Simulation summary

Compound, Space group, System, Theory, Calculated band gap E_g [eV], experiment
wurtzite AlAs, P63mc, "(10-10) surface, 13.9 Å film", DFT (PBEsol), 1.4, bulk AlAs (F-43m): band gap 2.16 eV
zinc-blende AlP, -, "(110) face, 5.8 Å thin film", HSE06 hybrid DFT, 1.1, bulk AlP (F-43m): band gap 2.5 eV
LiZnPSe₄, I-4, -, optB86b-vdW, 1.6, -
Mo₂SSe₃, C2/m, -, PBE0@PBE, 1.8, -
alpha-quartz SiO₂, -, "(10-10) face, 11.6 Å thin film", r2SCAN meta-GGA, 3.2, bulk SiO2 (P3221): optical gap 9.65 eV (low-loss EELS onset)
Ca₃Ag₃P₂As, P-62m, -, r2SCAN meta-GGA, 0.0, -
Rh, -, "(311)-oriented film, around 11 angstroms thick, outermost rhodium swapped out for platinum", r2SCAN meta-GGA, 0.0, -
Y₄MgZnSe₈, F-43m, -, PBE0, 2.3, -
Ga₂SeS, P-6m2, -, PBE0, 2.6, -
thortveitite (Sc₂Si₂O₇), C2/m, "(110) face, 10.1 Å thin film", r2SCAN meta-GGA, 4.8, -
GeSi₂N₄, P2₁/m, "(010) face, 4.4 Å thin film", WC, 0.7, -
rock-salt ScN, Fm-3m, "(001) face, 18.1 Å thin film", DFT (PBE), 0.0, "bulk ScN (rock salt, Fm-3m): band gap 1.2 eV (ARPES)"
SnSSe, -, sheet, HSE06 hybrid DFT, 1.7, -
Ag₂Na₂OTe, Cmm2, "(100) face, 8.2 Å thin film", DFT (PBE), 1.5, -
HfZrSi₂S₂, Imma, -, DFT (PBE), 0.0, -
SrZnPF, -, "(100)-oriented film, around 8 Å in thickness", HSE06@PBE, 2.0, -
Ga₂BAsSb₂, Imm2, "(100) face, 5.9 Å thin film", PBE+D3(BJ), 0.0, -
In₄P₂AsSb, Cm, "(010) face, 10.7 Å thin film", DFT (PBE), 0.9, -
In₆Te₃Se₂S, -, 2D slab, PBE0@PBE, 2.7, -
LaYI₆, R3, -, HSE06@PBE, 4.2, -
orthorhombic GeS, Pnma, "2D slab, 1L", HSE06 hybrid DFT, 2.4, "GeS (Pnma): band gap 1.6 eV (nanostructure, 60 layers, absorption edge)"
HfSn₂S₆, C2/m, -, r2SCAN meta-GGA, 0.9, -
In₂Ga₂AsPSb₂, Cm, -, DFT (PBEsol), 0.0, -
NaAgBi₂Cl₈, -, 2D slab, HSE06@PBE, 3.1, -
orthorhombic PtSi, -, "(001) face, 12.0 Å thin film", DFT (PBEsol), 0.0, "bulk PtSi (B31, Pnma): band gap 0 eV (a metal, no gap)"
B1 PbTe, -, "(001) face, 12.9 Å thin film", optB88-vdW, 1.1, "bulk PbTe (rock salt, Fm-3m): band gap 0.32 eV (300 K, earlier experiment)"
Co, -, "(111)-oriented film, around 8 angstroms thick, outermost cobalt swapped out for rhodium", DFT (PBE), 0.0, -
K₈SnSi₃O₁₂, Pm, -, DFT-LDA, 3.2, -
Ga₂TeSe, P6₃mc, -, optB88-vdW, 0.3, "GaTe0.5Se0.5 (alloy, monoclinic, C2/m): band gap 1.8 eV (nanostructure, photoluminescence)"
GeSiO₄, Pc, -, PBE0@PBE, 7.2, -
BiSbSe3, R3m, "sheet, 3 layers", PBEsol+D3(BJ), 0.3, -
Tl, P6₃/mmc, "(11-20) face, 6.9 Å thin film", DFT (PBEsol), 0.0, "bulk Tl (P63/mmc): band gap 0 eV (a metal, no gap)"